- L21 MnPd$_{2}$Sn: B3LYP lattice parameter a 6.529 Å; vs experiment: a = 6.383 Å (diffraction)
- In$_{4}$P$_{6}$S$_{18}$ (P2$_{1}$/c): HSE06+D3 average volume per atom 21.4 Å³ per atom; vs experiment: volume 22.39 Å³/atom (diffraction)
- ilmenite (FeO$_{3}$Ti): r2SCAN+rVV10 G$_{iso}$ 74.5 GPa, E$_{iso}$ 200 GPa, effective isotropic Poisson ratio 0.339, C$_{11}$ 347 GPa, C$_{12}$ 167 GPa, C$_{13}$ 148 GPa
- alpha-IrLi$_{2}$O$_{3}$ (C2/m): LAK enthalpy of formation -1.59 eV atom⁻¹